spinel-type Li2MoO4: calculated and measured properties

Lattice constant a
- expt.: 8.434 Å (spinel, high-temperature phase, phenakite type under normal conditions)
- expt.: 8.45 Å (powder XRD)
- calculated, HSE06: 8.433 Å
- calculated, GGA-PBEsol: 8.395 Å